| compound | symmetry | method | V/N [Å3/atom] | experimental value |
|---|---|---|---|---|
| trigonal Na₂SO₃ | P3̄ | PBE0 | 13 | volume = 13.10 Å³/atom (diffraction) |
| orthorhombic KH₃Se₂O₆ | Pbcn | hybrid DFT (HSE06) | 14 | - |
| C15 Cr₂Zr | - | r2SCAN, at 300 K with vibrations | 17 | volume = 15.65 Å³/atom (diffraction) |
| tetragonal Sn₂ZnSr₂OS₆ | P4̄2₁m | rev-vdW-DF2 | 25 | - |
| gaspéite (NiCO₃) | - | optB86b-vdW | 9 | volume = 9.05 Å³/atom (diffraction) |
| orthorhombic HgCs₂Se₂ | Pbam | BLYP | 48 | volume = 39.83 Å³/atom (100 K, diffraction) |
| Pb | Fm-3m | optB86b-vdW | 31 | volume = 30.32 Å³/atom (diffraction) |
| Gd3Ga5O12 | Ia-3d | hybrid DFT (HSE06) | 12 | volume = 11.87 Å³/atom (diffraction) |